Crystal	Space group	System	experiment	Theory	Remark	Result
Ti4NbN4	C2/m	-	-	r2SCAN meta-GGA	-	net moment 0.00 μB per atom
Zr4Ag2O	Fd-3m	-	-	r2SCAN meta-GGA	-	volume 18.1 Å³ per atom
Rh2Pd3	R-3m	-	-	r2SCAN meta-GGA	the magnetic order is undecided	net moment 0.13 μB per atom
BaP2	P21/c	-	-	AMSET without the carriers' screening of phonons (r2SCAN's bands fitted to HSE06's, with spin-orbit coupling)	-	mobility of electrons at 600 K by AMSET 16 cm²/(V s); peak power factor with electrons at 600 K by AMSET 4.7 μW/(cm K²); Seebeck coefficient with 10¹⁹ electrons per cm³ at 600 K by AMSET -319 μV/K; peak figure of merit with electrons at 600 K for an assumed lattice 0.24; mobility of electrons at 600 K by AMSET along the second-best axis 15 cm²/(V s); rate at which polar phonons scatter electrons in the pure crystal at 600 K 192.8 per ps
cubic HfO2	Fm-3m	-	HfO2 (monoclinic, P21/c): smallest direct gap 5.61 eV (powder, 300 K, diffuse reflectance); HfO2 (phase not stated): band gap 6.0 eV (gate dielectric)	HSE06 hybrid DFT	-	computed least direct gap 5.41 eV; computed band gap with spin-orbit coupling 5.42 eV
ilmenite-type CuVO3	R-3	-	-	r2SCAN+rVV10, at 300 K with vibrations	-	volume at 300 K with vibrations by r2SCAN 9.90 Å³ per atom
CaScAlSiO6	P21/c	(110) slab	-	r2SCAN meta-GGA	-	surface energy 1.32 J/m²
Ba4CaMn2MoO12	R3m	-	-	r2SCAN+U	-	bulk modulus 101 GPa
Zr2TiRh3	Immm	-	-	r2SCAN meta-GGA	-	energy of formation -0.88 eV per atom
Al2Te2Se	Cc	temperature: 600, bands: hse06, doping: 19	-	r2SCAN's bands fitted to HSE06's (with spin-orbit coupling)	-	band gap of the bands used, in HSE06 with spin-orbit coupling, negative for an overlap 2.69 eV
Y3ZrO6	R-3	-	-	r2SCAN+rVV10	-	volume 14.4 Å³ per atom
SrIrGa4	Pmma	-	-	r2SCAN meta-GGA	-	density 7.92 g/cm³; energy above competing phases 37 meV/atom; cohesive energy 3.91 eV/atom; states at Fermi level 0.26 per eV per atom
Na2MgZr(PO4)2(SO4)	Cc	-	-	the Bethe-Salpeter equation for an X-ray absorption spectrum (on r2SCAN's bands)	at one of P's 2 sites	cross-section at the first peak of the P K edge by the Bethe-Salpeter equation 0.71 Mb
CaVO2	R-3m	-	-	HSE06 hybrid DFT	-	free path beyond which half of the heat is carried at 300 K by the Boltzmann equation in HSE06 47.3 nm; share of the heat-carrying phonons' scattering that is by four-phonon collisions at 300 K by the Boltzmann equation in HSE06 5.5 %
IrBi3	Pnma	-	-	r2SCAN, with independent particles	-	film's extinction coefficient k at 193 nm 2.06; film's refractive index n at 193 nm 1.12; thickness for an optical density of 3 at 193 nm 54 nm
Hf4NiRh	F-43m	-	-	r2SCAN meta-GGA	-	shear modulus 36 GPa; Young's modulus 100 GPa
Mn5Ga6	C2/m	-	-	r2SCAN meta-GGA	-	energy of formation -0.18 eV per atom
Mg2ZrIn4	I4/mmm	-	-	r2SCAN, for the best-conducting or the mean polarisation	-	energy of the lowest plasmon for the best-conducting or the mean polarisation 12.40 eV
Zn2PN3	Cmc21	temperature: 300, mass of: P, mass: 92.9	-	Boltzmann equation in r2SCAN, with P's mass set to 92.9	-	share of the lattice thermal conductivity that is tunnelling between modes at 300 K by the Boltzmann equation in r2SCAN, with one element's mass changed 0.76 %; share of the heat-carrying phonons' scattering that is by four-phonon collisions at 300 K by the Boltzmann equation in r2SCAN, with one element's mass changed 4.1 %; free path beyond which half of the heat is carried at 300 K by the Boltzmann equation in r2SCAN, with one element's mass changed 272.3 nm; lattice thermal conductivity along a at 300 K by the Boltzmann equation in r2SCAN, with one element's mass changed 31.94 W/(m K); lattice thermal conductivity along b at 300 K by the Boltzmann equation in r2SCAN, with one element's mass changed 31.07 W/(m K); lattice thermal conductivity along c at 300 K by the Boltzmann equation in r2SCAN, with one element's mass changed 37.10 W/(m K)
orthorhombic PdSe2	-	(001) slab	-	r2SCAN+rVV10	-	surface energy 0.24 J/m²
Pd2CrSe4	C2/m	-	-	r2SCAN meta-GGA	-	largest atomic moment 2.86 μB; magnetisation 0.00 T; size of the spin polarisation at Fermi level 0.00 %; lead of parallel spins over the best other order -6 meV per magnetic atom
CdS	P63mc	-	CdS (sphalerite, F-43m): band gap 2.42 eV (298 K)	an optimally tuned hybrid with spin-orbit coupling	-	computed band gap 2.69 eV
Ba3Fe3TaSi2O14	P321	-	-	r2SCAN meta-GGA	-	shear modulus 40 GPa; Young's modulus 105 GPa
chalcopyrite MgSiAs2	-	-	-	r2SCAN meta-GGA	-	electronic permittivity by r2SCAN 8.69